{"compound": "C5H5Cl3Ti", "space_group": "P21/m", "method": "r²SCAN", "computed smallest direct gap [eV]": 2.808}
{"compound": "Cr2NiO6Sn", "space_group": "R3", "system": "biaxially strained by +1.5% in the (11-20) plane", "method": "HSE", "net magnetic moment [μB per atom]": 0.40}
{"compound": "ordered Sc0.5In0.5N", "space_group": "Cm", "method": "B3LYP", "computed smallest direct gap [eV]": 2.466}
{"compound": "BiGe2ScTe5", "space_group": "P3m1", "system": "biaxially strained by -3% in the (0001) plane", "method": "HSE", "computed smallest direct gap [eV]": 0.966}
{"compound": "Al2IrMg4Pt", "space_group": "P-6m2", "method": "WC+SOC", "computed band gap [eV]": 0.00}
{"compound": "In5LaLi", "space_group": "P4/mmm", "method": "GGA-PBEsol", "volume [Å³ per atom]": 24.5}
{"compound": "NbO12P6", "space_group": "R-3", "method": "r2SCAN-L", "computed band gap [eV]": 0.00}
{"compound": "FeIrRh6", "space_group": "P-3m1", "method": "PBEsol+DMFT", "largest lasting moment of a d shell in the paramagnet [μB]": 2.782, "largest instantaneous moment of a d shell [μB]": 2.975}
{"compound": "Sn2Sb2Te3S2", "space_group": "Cm", "system": "-3% biaxial strain in the (100) plane", "method": "r²SCAN", "remark": "doubtful", "energy relative to the unstrained cell [meV/atom]": 13.79}
{"compound": "ZrS3", "space_group": "Cmcm", "system": "at 4.5 GPa", "method": "r2SCAN+D3(BJ)", "remark": "doubtful", "hole mass (harmonic mean over directions) [m_e]": 1.396, "experimental value": "ZrS3 (P21/m) at ambient pressure: hole mass 0.49 m_e (along a, nano-ARPES)"}
{"compound": "digadolinium carbide (Gd2C)", "space_group": "R-3m", "method": "PBEsol+SOC", "density of states within about 0.2 eV of the Fermi level [states/eV per atom]": 0.699, "largest spin moment on one atom [μB]": 6.937, "largest orbital moment on one atom, in size [μB]": 0.007}
{"compound": "Pd5Ti2Zr", "space_group": "P4/mmm", "method": "HSE", "remark": "doubtful: it includes the strain energy of another functional's geometry", "energy relative to the Imm2 order [meV/atom]": -5.038}